DFT results

[r2SCAN+U] LiCrTc2O6 [R3, no. 146]: crystal density = 5.72 g/cm^3, energy above the convex hull of competing phases = 53 meV per atom
[r2SCAN+rVV10] NiCu2GeP4 [P21/c, no. 14]: formation energy = -0.17 eV/atom
[r2SCAN+rVV10] AgSbTeSe [R3m]: volume per atom = 25.6 Å3/atom
[r2SCAN] Cr5Si3 [F222, no. 22]: volume per atom = 13.1 Å3/atom; vs observed: Cr5Si3 (I4/mcm): volume 12.18 Å³/atom (diffraction)
[PBE0] CuMnFeO4 [P4122, no. 91]: formation energy = -1.53 eV/atom
[r2SCAN] NbRh3Bi12 [R-3]: formation energy = -0.03 eV/atom
[r2SCAN] MnNi2 [Immm, no. 71]: modulus of elasticity in shear = 82 GPa, modulus of elasticity = 211 GPa
[r2SCAN+U] MgPdV2O6 [P1, no. 1]: magnetic moment per atom = 0.20 Bohr magnetons per atom
[r2SCAN] MnFeAl2 [I-4m2]: magnetic moment per atom = 1.33 Bohr magnetons per atom; vs observed: MnFeAl2 (alloy, Pm-3m): saturation moment per atom 0.4725 μB (5 K, vibrating sample magnetometry)
[r2SCAN] Ti4RuGe [Cmmm, no. 65]: formation energy = -0.42 eV/atom
[anisotropic Eliashberg theory in r2SCAN] Ti2AlC MAX phase [P63/mmc, no. 194]: anisotropic Migdal–Eliashberg critical temperature Tc calculated with r²SCAN = 0.0 K
[HSE06] Cd3MnFe4Ga4S16 [P-42m, no. 111]: computed energy band gap = 1.74 eV
[r2SCAN+U] MnFe6In4TiO18 [P21212], (100) surface: specific surface energy = 1.16 J/m²
[r2SCAN+U] NaTlRhMo2O3(PO4)3 [P-1, no. 2]: site magnetic moment (max.) = 0.45 μB, μ_0M_s = 0.00 T, energy of the lowest non-ferromagnetic order relative to the ferromagnetic state = -55 meV per magnetic atom
[r2SCAN+rVV10] Al2TiTe5 [P3m1, no. 156]: magnetic moment per atom = 0.00 Bohr magnetons per atom
[HSE06] TeF6 [Pnma]: computed smallest direct gap = 7.16 eV
[r2SCAN] BaRh2SiS6 [Cc, no. 9]: crystal density = 4.04 g/cm^3, energy above the convex hull of competing phases = 33 meV per atom, atomization energy per atom = 4.60 eV/atom
[r2SCAN+rVV10] LiCuBeSiO4 [I-4, no. 82]: volume per atom = 9.1 Å3/atom
[r2SCAN+U] MnInO2(BO3) [P21/c] (remark: the magnetic order is undecided): magnetic moment per atom = 0.38 Bohr magnetons per atom
[r2SCAN] SrScO2 [P21/m]: site magnetic moment (max.) = 0.12 μB, μ_0M_s = 0.01 T, abs(P(EF)) = 16 %, energy of the lowest non-ferromagnetic order relative to the ferromagnetic state = 24 meV per magnetic atom
[r2SCAN] NaFe4N4(01-15) slab [R-3m, no. 166]: WF = 3.85 eV
[r2SCAN] YTaN [R-3m, no. 166]: site magnetic moment (max.) = 0.11 μB, μ_0M_s = 0.00 T, abs(P(EF)) = 0.00 %, energy of the lowest non-ferromagnetic order relative to the ferromagnetic state = -11 meV per magnetic atom
[PBEsol+U+V] CoAlBO4 [Pnma, no. 62], element: Co: mean linear-response U = 7.41 eV, metal–ligand Hubbard ⟨V⟩ (LR) = 0.72 eV, d character of the VBM (PBEsol+U+V) = 15 %
[r2SCAN] Ba5Fe8Ru2As10 [I4/m, no. 87], no spin: volume per atom = 19.9 Å3/atom